With r2SCAN meta-GGA, we obtain for the (01-18) surface of Na2CuIn2 (R-3m) a surface formation energy of 0.33 J/m2.

Calculations on the (116) face of Sc-Pt-In compound ScPt₂In₇ (I4/mmm) with r2SCAN meta-GGA yield a surface formation energy of 0.87 J/m2.

Calculations on the neodymium gallium oxide Nd₄Ga₂O₉ (P2₁/c) with r2SCAN meta-GGA yield an E_form of -3.16 eV per atom.

Experimentally, Al7C3N3 (P63mc) has a density of 3.102 g/cm³ (X-ray density, X-ray diffraction). Calculations on Al₇C₃N₃ (P6₃mc) with r2SCAN meta-GGA yield a ρ of 3.09 g cm⁻³, an E_compound − E_competing phases of 71 meV per atom and a cohesive energy of the solid of 5.60 eV per atom.

Calculations on bismuth orthoborate (P2₁/c) (pH: 7) with a Pourbaix diagram (r²SCAN+D3, with tabulated energies of ions and oxides) yield an aqueous decomposition free energy ΔG_pbx at 1.23 V and pH 7 of 0.05 eV per atom, a dissolved plus gaseous atom fraction on an O- and H-free basis (pH = 7, E = 1.23 V) of 50 % and a Pilling–Bedworth ratio for the O-containing solids formed at pH 7 and 1.23 V of 0.7.

Experiment gives LaZnAsO (P4/nmm) a band gap of 1.5 eV (tetragonal ZrCuSiAs-type, quoted from earlier work). Calculations on ZrCuSiAs-type LaZnAsO (P4/nmm) with HSE06 hybrid DFT yield a theoretical Eg (direct) of 1.32 eV.

Calculations on the Li-Dy-Ir compound LiDy₂Ir₂ (Immm) with r2SCAN meta-GGA yield a volume per atom of 19.6 Å3/atom.

Calculations on the neutral Va_N defect in Nd₃B₂N₄ (Immm) with r2SCAN meta-GGA (remark: 4f moments left out) yield a net magnetic moment of the vacancy supercell relative to the pristine supercell of 0.00 μB.

When Ti3O5 (C2/m) is measured, the density is 4.21 g/cm³ (298 K). Calculations on pseudobrookite-type trititanium pentoxide with r²SCAN+U yield a ρ of 3.97 g cm⁻³ and an E_compound − E_competing phases of 11 meV per atom.

Calculations on the Y-Ir-Ga compound Y₂IrGa₈ (P4/mmm) with r2SCAN meta-GGA yield a ρ of 7.57 g cm⁻³, an E_compound − E_competing phases of 34 meV per atom, a cohesive energy of the solid of 4.04 eV per atom and a density of states at the Fermi energy of 0.34 per eV per atom.

Calculations on ZnAlPS (R3m) with the study of doping limits (r²SCAN+rVV10, against HSE06's band edges) yield an n-type doping limit below the CBM of 0.76 eV and a p-type Fermi level limit above Ev of 0.71 eV.

With r²SCAN, against HSE06's band edges, we obtain for the Arᵢ defect in ordered ZnSe₀.₇₅S₀.₂₅ (R3m) a donor ionisation energy (EC − ED) of 2.00 eV and a depth of the deepest CTL from the closest band edge of 0.48 eV.

With r2SCAN meta-GGA, we obtain for the (102) surface of AgZn2AlSe4 (I-42m) a surface formation energy of 0.42 J/m2.

Calculations on the (001) face of indium tin arsenide InSn₂As (I-42d) with r²SCAN+rVV10 yield a surface formation energy of 0.64 J/m2.

Calculations on a dilute Ir impurity in α-diplatinum silicide with r2SCAN meta-GGA yield a heat of solution of iridium on the platinum sublattice of -0.89 eV, a solution energy of Ir on the Pt site at saturation of -0.07 eV, a relaxation volume of Ir on the Pt site of -1.4 Å^3 and an Ir–vacancy binding energy for Ir on the Pt site of -0.02 eV.

Calculations on ordered Hf₀.₅Zr₀.₅O₂ (P2₁/c) with SCAN yield a volume per atom of 12.6 Å3/atom.

Calculations on a (110)-oriented LuAg₁₆Ga₇B₈Se₃₂ surface (I-4) with r2SCAN meta-GGA yield a surface formation energy of 0.28 J/m2.

Calculations on the Cᵢ defect in pyrochlore scandium disilicate with r²SCAN, against HSE06's band edges yield a donor ionisation energy (EC − ED) of 2.60 eV, an acceptor ionization energy of 3.60 eV and a depth of the deepest CTL from the closest band edge of 2.60 eV.

With r²SCAN+rVV10, we obtain for the bismuth scandium sulfide BiSc₃S₆ (C2/c) a theoretical VBM–CBM gap of 1.92 eV.

Calculations on tetragonal tungsten bronze Ba₃Nb₅O₁₅ with r2SCAN meta-GGA yield an equilibrium crystal shape (ECS) elongation of 1, a degree of flatness of the equilibrium particle shape of 1.05, an area-weighted mean surface energy from the Wulff construction of 1.057 J/m2, a formation energy ΔEf for a 5 nm crystallite of -3.003 eV per atom and a Wulff shape sphericity Ψ of 0.93.

With r2SCAN meta-GGA, we obtain for the neutral Va_O defect in tin niobium oxide SnNbO₄ (C2/c) a net magnetic moment of the vacancy supercell relative to the pristine supercell of 0.00 μB.

Calculations on the (001) face of Nb-Pd-Zn compound NbPd₆Zn (P4/mmm) with RPBE yield a DFT (RPBE) adsorption energy for C* of 2.614 eV, a DFT-RPBE CH₃ adsorption energy of 1.32 eV and a ΔE(*C) − ΔE(*CH₃) (GGA-RPBE) of 1.30 eV.

With r2SCAN meta-GGA, we obtain for the Ti-Ta compound Ti₃Ta (Fm-3m) a ρ of 7.73 g cm⁻³, an E_compound − E_competing phases of 106 meV per atom, a cohesive energy of the solid of 5.37 eV per atom and a density of states at the Fermi energy of 1.39 per eV per atom.

With r2SCAN meta-GGA, we obtain for the (001) face of Ta-Nb-Au compound TaNb₂Au (Cmmm) a work function of 4.04 eV.